First-principles data

With HSE06, we obtain for body-centered tetragonal tin in I4/mmm, No. 139 a density of states within about 0.2 eV of the Fermi level of 0.476 states/eV per atom and a mean Fermi velocity of 17.01 10⁵ m/s.
Calculations on In₃AgAs₂S₂ in P-4m2, No. 115 (pressurized to 4.5 GPa) with MN15 yield a calculated smallest direct gap of 2.230 eV.
With PBEsol, we obtain for ordered Sn₀.₅Ge₀.₅Se₀.₅Te₀.₅ in P4mm, No. 99 a shear modulus (Hill average) of 19.93 GPa, a Young's modulus (Hill average) of 52.11 GPa, an elastic constant C11 of 96.57 GPa, an elastic constant C12 of 52.43 GPa, an elastic constant C13 of 6.12 GPa and an elastic constant C33 of 92.09 GPa.
With r²SCAN+SOC, we obtain for SrAg₄As₂ in R-3m, No. 166 a volume of 21.0 Å³/atom.
Calculations on Y₂CaSbN in P4/mmm, No. 123 with PBEsol yield a resistivity times mean free path, ρλ (in the basal plane) of 12.99 10⁻¹⁶ Ω m², a resistivity times mean free path, ρλ (along c) of 12.97 10⁻¹⁶ Ω m², a Poisson's ratio (Hill average) of 0.248, a longitudinal speed of sound in a polycrystal of 5.268 km/s, a transverse speed of sound in a polycrystal of 3.050 km/s and an elastic Debye temperature of 363.3 K.
Calculations on Al3GaSb2Bi2 in Fmm2 (-1% uniaxial strain along [010]) with LDA (remark: doubtful: the gap is so narrow that the bands may be crossed or inverted) yield a calculated smallest direct gap of 0.022 eV.
Calculations on Ag₂SrTe₂ in P-3m1, No. 164 with vdW-DF3-opt2 (remark: without LO-TO splitting) yield a highest zone-center phonon frequency of 128 cm-1.
Calculations on magnesium oxide (MgO) ([001], [110] shear strain component = +1.5%) with r2SCAN yield a mean distance to the nearest neighbour of 2.102 Å, a shortest distance from Mg to its first shell of neighbours of 2.102 Å and a longest distance from Mg to its first shell of neighbours of 2.102 Å.
Calculations on Ag₂YSr in P4/mmm, No. 123 with MS-B86bl yield a volume of 27.1 Å³/atom.
Calculations on Sn₄SrSe₂S₃ in Immm, No. 71 with PBEsol yield a volume of 25.5 Å³/atom.
Calculations on Rh3Sb in P63/mmc with PBEsol yield a volume of 14.9 Å³/atom.
Calculations on AlKPH in P6₃mc, No. 186 with r2SCAN yield a formation energy of -0.63 eV/atom.
With LAK, we obtain for Pd₆NbMg in P4/mmm, No. 123 a density of states within about 0.2 eV of the Fermi level of 0.344 states/eV per atom.
Calculations on Pt₃Ti in I4/mmm, No. 139 with PBEsol yield a volume of 14.9 Å³/atom. Experiment gives Pt3Ti (P-3m1) a volume of 14.61 Å³/atom (diffraction).
With GAM, we obtain for Zn₃LiPd₂Y₆ in I4mm, No. 107 a volume of 23.6 Å³/atom.
Calculations on manganese metasilicate (MnSiO₃) in R-3, No. 148 (biaxial ε∥ = +1.6%, (0001) plane) with PBEsol yield a lowest optical phonon at the zone centre (negative if imaginary) of 162.5 cm⁻¹.
With rVV10, we obtain for Sn₂CaBr₆ in R-3m, No. 166 (constrained to the CaPb₂Br₆ lattice) a lowest optical phonon at the zone centre (negative if imaginary) of 17.41 cm⁻¹.
With MEAM (force field), we obtain for Si₇C in P-4m2, No. 115 (biaxial ε∥ = +0.5%, (001) plane) an energy relative to the unstrained cell of 0.483 meV/atom and a mean in-plane stress, positive in tension of 0.883 GPa.
With vdW-DF2, we obtain for LuYO₂H₂ in P-4m2, No. 115 a calculated band gap of 3.70 eV.
Calculations on MoW₂TaP₄ in P3m1, No. 156 with PET-OMAD-S (machine-learned potential) yield a volume of 14.5 Å³/atom.
With RPA@r²SCAN, we obtain for InCuSi₂O₆ in R32, No. 155 a formation energy of -2.04 eV/atom.
Calculations on ZrHf₂K₃Te₆ in Cm, No. 8 with PBEsol (remark: doubtful: it relaxed to a cell whose proportions differ from the given one's by over 8%) yield a bulk modulus of 38 GPa.
Calculations on AuYSi in P6₃mc, No. 186 with PBEsol yield a resistivity times mean free path, ρλ (along c) of 22.81 10⁻¹⁶ Ω m².
Calculations on ZnCuY in Cmcm, No. 63 (constrained to the YPdZn lattice) with HISS yield a density of states within about 0.2 eV of the Fermi level of 0.476 states/eV per atom.
With AM05, we obtain for W₃FeV₄ in Im-3m, No. 229 ([110], [001] shear strain component = +3.6%) a calculated band gap of 0.00 eV.
Calculations on Rb2TiCl4Br2 in I4/mmm (+0.8% biaxial strain in the (001) plane) with PET-OMat-S+D3(BJ) (machine-learned potential) yield a lowest optical phonon at the zone centre (negative if imaginary) of 24.82 cm⁻¹.
With PBEsol, we obtain for IrRuNbMg in F-43m, No. 216 a bulk modulus of 222 GPa.
Calculations on 2H-SnS2 in P-3m1 (+1.5% shear strain between [11-20] and [1-100]) with LDA yield a calculated band gap of 1.18 eV. When unstrained SnS2 (P-3m1) is measured, the band gap is 2.14 eV (300 K, optical absorption).
With AM05, we obtain for Au₂LiSi in Fm-3m, No. 225 a volume of 14.7 Å³/atom.
With HSE06, we obtain for Zn2Ag2Al in I4/mmm a volume of 16.4 Å³/atom.
Calculations on In2GaAsP2 in I-4m2 with HSE06 yield a lattice constant a of 4.106 Å, a lattice constant c of 17.58 Å, a density of 4.889 g/cm³, a mean distance to the nearest neighbour of 2.494 Å and a mean distance from In to its 4 nearest neighbours of 2.576 Å.
With mBEEF, we obtain for ZrRhPdAl in F-43m a volume of 15.9 Å³/atom.